GAM gives orthorhombic AgCNS a computed widest DOS gap near the Fermi level E_F of 2.691 eV and a computed HOMO-LUMO energy gap ΔE_HL of 2.691 eV. In experiments on AgCNS (C2/c), the band gap is 3.4 eV (powder, nanostructure, diffuse reflectance).
PET-MAD-S 1.6+D3(BJ) (machine-learned potential) predicts that a substitutional In impurity at the Sn site (7-fold site) in Sn7Ru3 (Im-3m) (1 in 28) has a substitutional energy of 0.28 eV.
DFT-HSE06 predicts that the (100) surface of In2PAs (Pmn2_1) (10.6 Å film) has a nearest-neighbor distance averaged over all atoms of 2.569 Å, a geometric slab thickness excluding atomic radii of 9.178 Å and a minimum nearest-neighbour distance of 2.510 Å.
DFT-PBEsol gives a substitutional Cd impurity at the Sn site in SnZnY (P6_3/mmc) (1 in 12) (remark: doubtful) a substitutional energy of 0.96 eV.
PBEsol+D3 gives the (11-20) surface of PbCdSnS3 (P3m1) (8.1 Å film) an ionization energy of 4.74 eV.
DFT-r2SCAN predicts that the (100) surface of Cu5Ge (Cmmm) (5.5 Å film) (remark: doubtful) has a density of states within about 0.2 eV of the Fermi energy of 0.443 states/eV per atom.
optB88-vdW predicts that the (10-10) surface of Sn2Ga3PtY3 (P-62m) (18.8 Å film) (remark: doubtful: it includes the strain energy of another functional's geometry) has a specific surface energy of 0.78 J m-2.
DFT-r2SCAN gives a substitutional H impurity at the O site (site 1 of 3) in Bi2SO6 (C2/c) (2.78% H) a computed widest DOS gap near the Fermi level E_F of 2.184 eV and a computed HOMO-LUMO energy gap ΔE_HL of 1.024 eV.
MS-B86bl predicts that the (101) surface of iron diindium tetraselenide (I-42m) (15.4 Å film) has an ionization energy of 5.20 eV.
SevenNet-l3i5 (machine-learned potential) gives a substitutional Cl impurity at the O site (site 4 of 4) in Sn2CaSrO6 (Pmn2_1) (1 in 24) a substitutional energy of 2.72 eV.
r2SCAN+SOC gives InPdCa2 (P4/mmm) a density of states within about 0.4 eV of the Fermi energy of 0.493 states/eV per atom.
DFT-r2SCAN gives neutral P on the In site in GaIn4P5 (I-4) (30-atom cell) an average displacement of first-nearest-neighbor atoms away from the defect site of -0.094 Å and a largest displacement magnitude among host-lattice atoms of 0.210 Å.
DFT-r2SCAN gives Pt3Fe2Mo (P4/mmm) a lowest q = 0 optical phonon frequency ν_opt (minus sign if imaginary) of 59.54 cm⁻¹.
DFT-PBEsol predicts that Zn4Cu2Mg (R-3m) has a V/N of 13.7 Å³/atom.
DFT-r2SCAN predicts that Sn6Mg5Ca (C2/m) has an E_form of -0.18 eV per atom.
DFT-r2SCAN predicts that a neutral Ir vacancy (next to 1 Fe, 7 Ir and 4 Ru) in Ir4FeRu (Pmmm) (36-atom cell) has a density of states within about 0.4 eV of the Fermi energy of 0.959 states/eV per atom, a spin polarization near E_F of -2.59 % and a highest spin magnetic moment among all atomic sites of 3.118 μ_B.
DFT (LDA) gives a neutral Si-on-C antisite in Ge10Si5C (Pm) (64-atom cell, from the pure elements) (remark: doubtful: it includes the strain energy of another functional's geometry) an energy of formation of -3.31 eV.
DFT-PBEsol gives Ga2AgCuSe4 (I-4) a Θ_D (elastic) of 242.0 K.
LAK gives NbTa3Se3S3 (Pm) (remark: doubtful: it includes the strain energy of another functional's geometry) an E_form of -0.96 eV per atom.
DFT (LDA) gives Co5Cu2 (P3m1) (remark: doubtful: it includes the strain energy of another functional's geometry) an E_form of 0.07 eV per atom.
WC gives a substitutional S impurity at the Cl site (site 4 of 4) in Mo2KO2Cl7 (C2/c) (1 in 14) a net spin magnetisation per cell of 3 μ_B and a highest spin magnetic moment among all atomic sites of 0.797 μ_B.
rev-vdW-DF2 gives the (010) surface of Al5GaLa2 (Amm2) (16.5 Å film) (remark: doubtful) a density of states within about 0.2 eV of the Fermi energy of 0.505 states/eV per atom.
SevenNet-l3i5 (machine-learned potential) gives the (11-20) surface of CoCuK2H6 (P-3m1) (11.1 Å film) a specific surface energy of 0.29 J m-2.
DFT-r2SCAN predicts that the (100) surface of FeRuSi (Cmcm) (5.7 Å film) has an electron work function of 4.90 eV.